Formula; Symmetry; System; Theory; Atomic volume [Å³/atom]; measured
Hf2Si3Bi2; Pmmn; -; r²SCAN+rVV10; 22; -
barium indium ruthenium oxide (BaIn2RuO6); Pnma; -; r2SCAN meta-GGA; 14; -
YCuTeS; Pnma; -; r²SCAN+rVV10; 24; -
Ca2V3O8; C2/m; -; r²SCAN+U; 12; -
cobalt iron fluoride (CoFeF6); P6/m; -; r²SCAN+U; 15; -
yttrium cobalt manganese oxide (Y4Co3MnO14); R-3m; -; r²SCANh; 11; -
FeTiAsSe2; C2/m; -; r²SCAN+rVV10; 19; -
Ca2NiH6; I4/mmm; -; r2SCAN meta-GGA; 9; -
zirconium titanium tungsten sulfide (ZrTiWS7); P1; -; r²SCAN+rVV10; 20; -
Ni3PdPtCu3; P4mm; -; DFT-LDA; 12; -
CaTi5Ag intermetallic; P21/m; -; r2SCAN meta-GGA; 20; -
zinc palladium fluoride (ZnPdF6); R-3; -; r2SCAN meta-GGA; 12; volume 12.10 Å³/atom (diffraction)
magnesium nickel sulfide (MgNi4S5); P63/mmc; -; r²SCAN+rVV10; 15; -
Mo2CoSn intermetallic; P3; -; r2SCAN meta-GGA; 19; -
Nb2O3(SeO3)2; R32; no spin; r²SCAN+rVV10; 14; -
Co3TeO5; P3121; -; r²SCAN+U+rVV10; 12; -
scandium beryllium carbide (Sc2Be3C3); P63/mmc; -; r²SCAN+rVV10; 10; -
barium ruthenium zinc antimonide (Ba2Ru2ZnSb4); P4mm; -; r2SCAN meta-GGA; 27; -
BiRu2O5; Pnma; -; r²SCAN+rVV10; 12; -
CaZrAs; Cmme; -; r2SCAN meta-GGA; 25; -
palladium(II) disulfate (PdS2O7); P-4n2; -; vdW-DF-cx; 16; -
cubic perovskite barium iridate; -; -; r2SCAN meta-GGA; 13; volume 13.79 Å³/atom (diffraction)
cesium lithium telluride (CsLi5Te3); P42/mnm; no spin; HSEsol; 27; -
Ag11Mg11Fe3AlO3F39; R3; -; r2SCAN meta-GGA; 12; -
Cr6Ru intermetallic; R-3m; -; r2SCAN meta-GGA; 13; -
copper iron scandium oxide (CuFeSc2O6); Pbam; -; r²SCAN+U; 11; -
scandium gallium titanium oxide (ScGaTiO5); P21/c; -; r²SCAN+U; 11; -
platinum digermanide (PtGe2); Fm-3m; no spin; r2SCAN meta-GGA; 18; PtGe2 (Pnnm): volume 17.39 Å³/atom (diffraction)
In2Te3; Cc; -; r²SCAN+rVV10; 36; In2Te3 (F-43m): volume 35.18 Å³/atom (diffraction)
aluminum tantalum tungsten oxide (AlTaWO7); Cc; -; r²SCAN+rVV10; 11; -
copper cobalt selenide (CuCo2Se3); P-3m1; -; r²SCAN+rVV10; 17; -
aluminum titanium tantalum oxide (AlTiTaO6); P321; -; r2SCAN meta-GGA; 10; -